Calculations on zinc-blende HgSe with LAK yield a V/N of 31.4 Å³/atom. As measured, HgSe (F-43m) has a volume of 28.07 Å³/atom (diffraction).